Computed values

optB88-vdW gives Ta5W3 in R32, no. 155 (+2% uniaxial strain along [0001]) a theoretical bandgap energy of 0.00 eV. r2SCAN meta-GGA predicts that Y2Cu3RhB4C2 in C222, no. 21 has a theoretical bandgap energy of 0.00 eV. evGW0@r2SCAN predicts that selenium(IV) oxide in P42/mbc, no. 135 has a theoretical bandgap energy of 5.73 eV. HSE06 hybrid DFT predicts that PbSnZn2S4 in R3m has a theoretical bandgap energy of 0.00 eV. r2SCAN meta-GGA gives PbSe in Cmcm a theoretical bandgap energy of 1.19 eV. When PbSe (cubic, Fm-3m) is measured, the band gap is 0.27 eV (300 K). r2SCAN0 gives fluorine in Fmmm, no. 69 a theoretical bandgap energy of 7.38 eV. r2SCAN+D3(BJ) gives SrSb4O6Br2 in I4/mmm, no. 139 (+1.5% biaxial strain in the (001) plane, other dimensions held) a theoretical bandgap energy of 0.20 eV. HSE06 hybrid DFT gives Ba2ScBiZr2O9 in Cmmm, no. 65 a theoretical bandgap energy of 3.15 eV. r2SCAN+D3(BJ) predicts that VReSe3Te in Pm (-1% biaxial strain in the (001) plane) has a theoretical bandgap energy of 0.00 eV. PBE0 predicts that InGaAl2P2SbAs in Cm, no. 8 (-3% biaxial strain in the (010) plane, other dimensions held) has a theoretical bandgap energy of 1.48 eV. HSE06 hybrid DFT gives Sc3RhCu2Al3 in P-62m, no. 189 a theoretical bandgap energy of 0.00 eV. DFT (PBEsol) gives ZrTiNi2Ge4 in P4mm, no. 99 a theoretical bandgap energy of 0.00 eV. r2SCAN meta-GGA predicts that Nb3Ru3Ge2Si in P31m, no. 157 has a theoretical bandgap energy of 0.00 eV. v2-sregTM predicts that WNi5Al4 in P4/mmm, no. 123 has a theoretical bandgap energy of 0.00 eV. r2SCAN meta-GGA gives CsCuF6 in R-3 (remark: doubtful: two programs disagree under PBEsol) a theoretical bandgap energy of 1.31 eV. HSE06 hybrid DFT gives Ca3NdPd4 in P4/mmm a theoretical bandgap energy of 0.00 eV. DFT-LDA gives CsHgAlP2 in C2/m, no. 12 a theoretical bandgap energy of 0.44 eV. HSE06 hybrid DFT predicts that Ta3WTi2C6 in P-3m1 (+0.5% uniaxial strain along [11-20]) has a theoretical bandgap energy of 0.00 eV. M06-HF gives CdZn5S5Se in P3m1, no. 156 a theoretical bandgap energy of 7.60 eV. HSE06 hybrid DFT gives lanthanum oxyorthosilicate in C2/c, no. 15 (-3% biaxial strain in the (001) plane) a theoretical bandgap energy of 5.63 eV. In experiments on La2SiO5 (P21/c), the optical gap is 4.94 eV (undoped, indirect-allowed Tauc plot, diffuse reflectance). evGW@r2SCAN gives GeCl2F in I4/mmm, no. 139 a theoretical bandgap energy of 3.44 eV. HSE06+D3 gives C6H4BrNO3 in P21/c, no. 14 a theoretical bandgap energy of 2.46 eV. B3PW91 predicts that MnC2N2S2 in C2/m (spins 120° spiral) has a theoretical bandgap energy of 3.73 eV. Measurements on MnC2N2S2 (C2/m) find a band gap of 4.2 eV (powder, diffuse reflectance). r2SCANh predicts that C38H22 in P21/c, no. 14 (at 2 GPa) has a theoretical bandgap energy of 1.83 eV.